Computed values

ScCrAs2 (scandium chromium arsenide) (space group R-3m, No. 166), (11-20)-oriented surface, 3.8 Å thick layer by LDA+SOC → net magnetic moment 0.70 μB per atom
BaMnP2Se8 (space group P-3, No. 147), (10-10)-oriented surface, 15.8 Å thick layer by hybrid DFT (HSE06) → net magnetic moment 0.25 μB per atom
L12 MnPt3, (3 1 1)-oriented surface, 4.7 Å thick layer by DFT (r2SCAN) → net magnetic moment 1.12 μB per atom
Ti4In intermetallic, (010) surface slab, ~8 Å thick ({001} of the parent tetragonal lattice), outermost In replaced by Al by hybrid DFT (HSE06) → net magnetic moment 0.48 μB per atom
CsVSSe2 (space group P-1, No. 2), (0 1 0)-oriented surface, 13.1 Å thick layer by DFT-PBEsol → net magnetic moment 0.00 μB per atom
Mn2Co4Ga2C (manganese cobalt gallium carbide) (space group I4/mmm, No. 139), (1 0 1)-oriented surface, 8.4 Å thick layer by DFT (r2SCAN) → net magnetic moment 1.33 μB per atom
CoSe2, (001) film, about 10 Å thick, with S for the outermost Se by DFT-PBEsol → net magnetic moment 0.10 μB per atom
Cr2Co2Ni3Pt (space group Fmmm) by hybrid DFT (HSE06) (remark: doubtful: the cell isn't fully relaxed) → net magnetic moment 1.91 μB per atom
neptunium(III) iodide (space group Cmcm, No. 63), 2D slab, 3L by rVV10+SOC → net magnetic moment 0.94 μB per atom
MoMn2Al intermetallic, (110) surface slab, thickness of about 8 Å, with substitution of the outermost Al by Sn by DFT-PBEsol → net magnetic moment 0.47 μB per atom
CrB-type manganese monoboride, (0 0 1)-oriented surface, 8.8 Å thick layer by DFT-PBEsol → net magnetic moment 0.97 μB per atom
1T-chromium ditelluride (space group P-3m1, No. 164) by hybrid DFT (HSE06) → net magnetic moment 0.89 μB per atom [observed: saturation moment per atom = 0.7 μB (magnetisation)]
InCrS3 (indium chromium sulfide) (space group Cmc21, No. 36) by hybrid DFT (HSE06) → net magnetic moment 0.60 μB per atom
rhombohedral europium oxide fluoride by DFT-PBEsol → net magnetic moment 2.00 μB per atom
Hf2CrN3 (hafnium chromium nitride) (space group Immm, No. 71) by r2SCAN+rVV10 → net magnetic moment 0.43 μB per atom
Nb8Mo, (110) film, about 14 Å thick, with Ti for the outermost Nb by DFT (r2SCAN) → net magnetic moment 0.49 μB per atom
Ti2FeCoSb2 (space group I-42d) by WC → net magnetic moment 0.11 μB per atom
Fe3PtNi2 intermetallic (space group Cmmm, No. 65), (1 0 0)-oriented surface, 3.6 Å thick layer by DFT-PBEsol → net magnetic moment 1.79 μB per atom
UCu2As2 (uranium copper arsenide) (space group P-3m1, No. 164) by PBEsol+SOC → net magnetic moment 0.35 μB per atom
CuV2F12 (space group P-1), sheet, 1 layer by r2SCAN+D3(BJ)-ATM → net magnetic moment 0.07 μB per atom
Mn2Fe3Pt2Ni3 (space group P4mm), (110) surface, 7.3 Å film by DFT (r2SCAN) (remark: not the ground state) → net magnetic moment 2.07 μB per atom
cobalt(II) pyrophosphate (space group P21/c, No. 14), (0 1 0)-oriented surface, 4.8 Å thick layer by HISS (remark: not the ground state) → net magnetic moment 0.55 μB per atom
EuGa intermetallic (space group C2/m, No. 12) by hybrid DFT (HSE06) → net magnetic moment 3.54 μB per atom
Mn3Sn2 intermetallic, (10-11) surface slab, slab thickness of about 9 Å by DFT (r2SCAN) (remark: not the ground state; doubtful: the result may owe much to the strain of another method's geometry) → net magnetic moment 1.69 μB per atom
GdPd2Si (space group Pnma), (100) surface, 3.7 Å film by DFT (r2SCAN) → net magnetic moment 1.82 μB per atom
rocksalt plutonium antimonide by MGGAC → net magnetic moment 2.50 μB per atom [observed: saturation moment per atom = 0.34 μB (single crystal, 5 K, SQUID magnetization)]
AgNi2Cu2 intermetallic (space group Fmm2, No. 42) by DFT (r2SCAN) → net magnetic moment 0.26 μB per atom
CoNiCu3 intermetallic (space group I4mm, No. 107) by DFT (LDA) → net magnetic moment 0.00 μB per atom
Mn2Sn3O8 (manganese tin oxide) (space group C2/m, No. 12) by HSE12s → net magnetic moment 0.77 μB per atom
Mn2FeSn intermetallic (space group Cmcm, No. 63) by DFT-PBEsol → net magnetic moment 1.27 μB per atom [observed: Mn2FeSn (alloy, P63/mmc): saturation moment per atom = 1.045 μB (5 K, neutron powder diffraction)]
MoSi3C4 (space group Fmm2, No. 42) by r2SCAN+rVV10 → net magnetic moment 0.25 μB per atom
Rh3Cu3Ni2 intermetallic (space group Amm2, No. 38) by rMS-RPBEl (remark: doubtful) → net magnetic moment 0.39 μB per atom